First-principles data

Compound & Symmetry & System & experiment & Method & Volume per atom [Å^3/atom] \\
\hline
Pt$_{2}$Se$_{3}$ & R$\bar{3}$m, no. 166 & -3% biaxial strain in the (0001) plane & - & r²SCAN+D3(BJ) & 19.9 \\
Cr$_{3}$Al$_{4}$ & I4/mmm, no. 139 & -0.8% biaxial strain in the (001) plane & - & SCAN & 13.2 \\
Pt$_{16}$BiAs & C2/m, no. 12 & - & - & HSE06 & 15.7 \\
AgCu$_{8}$ & P$\bar{3}$1m, no. 162 & +0.5% uniaxial strain along [1-100] & - & EAM (force field) & 12.5 \\
Fe$_{3}$CoAl$_{4}$ & P4/mmm, no. 123 & at 2 GPa & - & PBEsol & 11.3 \\
PtPd$_{2}$Au & P4/mmm, no. 123 & - & - & PET-OMat-S (machine-learned potential) & 16.0 \\
Sc$_{5}$Hf$_{3}$O$_{8}$ & R$\bar{3}$m, no. 166 & - & - & SevenNet-l3i5 (machine-learned potential) & 11.5 \\
PtAg$_{3}$ & P6$_{3}$/mmc, no. 194 & started as P63/mmc & - & EAM (force field) & 17.5 \\
Hf$_{6}$Sn$_{2}$As & P$\bar{6}$2m, no. 189 & - & - & r²SCAN+SOC & 20.9 \\
D022 ZrAl$_{3}$ & I4/mmm, no. 139 & - & - & EAM (force field) & 18.5 \\
C$_{4}$H$_{7}$I$_{2}$NS$_{2}$ & Cc, no. 9 & at 2.5 GPa & C4H7I2NS2 (Cc) at ambient pressure: volume 15.58 Å³/atom (293 K, diffraction) & rVV10 & 13.1 \\
Cu$_{2}$HgGeS$_{4}$ & P1, no. 1 & - & Cu2HgGeS4 (I-42m): volume 19.84 Å³/atom (diffraction) & PBEsol & 19.8 \\
ZnAl$_{2}$O$_{4}$ spinel & Fd$\bar{3}$m, no. 227 & +3.6% biaxial strain in the (111) plane & unstrained ZnAl2O4 (Fd-3m): volume 9.44 Å³/atom (diffraction) & rigid-ion Morse (force field) & 9.8 \\
LaLuCu$_{2}$O$_{5}$ & Cm, no. 8 & +2.4% uniaxial strain along [010] & - & PBEsol & 12.9 \\
Zn$_{6}$SSe$_{4}$Te & P3m1, no. 156 & - & - & Stillinger-Weber (force field) & 23.4 \\
In$_{2}$BiSe & R$\bar{3}$m, no. 166 & - & - & PBEsol & 27.1 \\
H-type La$_{2}$Si$_{2}$O$_{7}$ & P$\bar{1}$, no. 2 & +1.5% uniaxial strain along [010] & unstrained La2Si2O7 (P-1): volume 13.17 Å³/atom (diffraction) & PBEsol & 13.1 \\
Cu2In3Sb2 & C2/m & - & - & PET-MAD-S 1.6 (machine-learned potential) & 22.2 \\
InAl$_{4}$PSb$_{4}$ & I$\bar{4}$, no. 82 & at 0.5 GPa & - & HSE06 & 27.9 \\
ordered Mg$_{0.5}$Zn$_{0.5}$S & P$\bar{4}$m2, no. 115 & - & - & SCAN & 20.9 \\
Ag8Ni & I4/mmm & +1.5% biaxial strain in the (001) plane & - & HSE06 & 17.0 \\
RuPd$_{3}$Ge$_{4}$ & Pm, no. 6 & - & - & PBEsol & 15.4 \\
Ba3Ni2O6 & I4/mmm & -0.8% biaxial strain in the (100) plane & - & PBEsol & 14.5 \\
Sn$_{3}$S$_{5}$Te & P31m, no. 157 & - & - & r²SCAN+D3(BJ) & 24.9 \\
ScBi3Fe2O9 & C2/m & - & - & PBEsol & 12.0 \\
Zr$_{3}$TiTa$_{6}$Si$_{8}$ & P1, no. 1 & - & - & PBEsol & 16.0 \\
PdP$_{2}$ & Pa$\bar{3}$, no. 205 & - & - & LDA & 15.1 \\
Ba$_{2}$SnGeO$_{6}$ & P4/mmm, no. 123 & - & - & MACE-MPA-0 (machine-learned potential) & 13.6 \\
tetragonal U$_{3}$Si & - & +2.4% biaxial strain in the (100) plane & unstrained U3Si (I4/mcm): volume 19.77 Å³/atom (diffraction) & PET-MAD-S 1.6 (machine-learned potential) & 19.3 \\
BaMg$_{2}$AsBi & Cm, no. 8 & Cm order with 61% unlike pairs & - & PET-OMat-S (machine-learned potential) & 31.3 \\
NiPtIr$_{12}$ & P$\bar{1}$, no. 2 & - & - & PBEsol & 13.9 \\
Hf2S2SeTe & Cm & - & - & rev-vdW-DF2 & 25.1 \\